epsilon-W₂C, under biaxial strain of -2.25% in the (0001) plane; r2SCAN; lattice parameter along the a axis 5.117 Å; lattice parameter c 4.871 Å; density 17.12 g cm⁻³; average nearest-neighbor distance 2.086 Å; shortest W nearest-neighbour distance 2.080 Å; longest W–X distance (X = first-shell neighbor) 2.108 Å [experimental value: unstrained W2C (phase not stated): density 17.15 g/cm³ (given as specific gravity); unstrained W2C (ε-Fe2N type, P-31m): a = 5.184, c = 4.721 Å (powder, quenched from 2370-2670 K, neutron diffraction)]
YAl₃O₆ [R3]; PBEsol; lattice parameter along the a axis 5.025 Å; lattice parameter c 13.18 Å; density 4.595 g cm⁻³; average nearest-neighbor distance 1.906 Å
ScZnAlO₄ [R3m], under biaxial strain of -2% in the (0001) plane; PBEsol; lattice parameter along the a axis 3.154 Å; lattice parameter c 25.70 Å; density 4.530 g cm⁻³; average nearest-neighbor distance 1.917 Å; shortest Zn nearest-neighbour distance 1.945 Å; longest Zn–X distance (X = first-shell neighbor) 1.961 Å
Lu₂CoGa₈ [P4/mmm]; PBE; lattice parameter along the a axis 4.201 Å; lattice parameter c 10.98 Å; density 8.278 g cm⁻³; average nearest-neighbor distance 2.735 Å [experimental value: a = 4.181, c = 10.903 Å (tetragonal Ho2CoGa8 type, powder XRD)]
InI [Cmcm], -0.8% uniaxial strain along [010]; r2SCAN; lattice parameter along the a axis 4.891 Å; b-axis length 12.78 Å; lattice parameter c 4.820 Å; density 5.328 g cm⁻³; average nearest-neighbor distance 3.211 Å; shortest I nearest-neighbour distance 3.211 Å [experimental value: InI (Cmcm): a = 4.763, b = 12.781, c = 4.909 Å (diffraction, on the paper's own axes); unstrained InI (Cmcm): density 5310 kg/m³]
Pt₄SSe₄Te₃ [Cm], under biaxial strain of +2.4% in the (001) plane; r²SCAN+D3(BJ); lattice parameter along the a axis 22.54 Å; b-axis length 3.922 Å; lattice parameter c 6.523 Å; density 9.062 g cm⁻³; average nearest-neighbor distance 2.539 Å; shortest Pt nearest-neighbour distance 2.432 Å
zinc-blende InP [F-43m]; PBE; lattice parameter along the a axis 5.959 Å; density 4.577 g cm⁻³; average nearest-neighbor distance 2.580 Å; shortest In nearest-neighbour distance 2.580 Å; longest In–X distance (X = first-shell neighbor) 2.580 Å [experimental value: a = 5.869 Å (zincblende, table headed low temperature), density 4.81 g/cm³ (cubic, 300 K)]
NaBaZrBiO6 [I-4m2]; r2SCAN; lattice parameter along the a axis 5.892 Å; lattice parameter c 8.331 Å; density 6.391 g cm⁻³; average nearest-neighbor distance 2.253 Å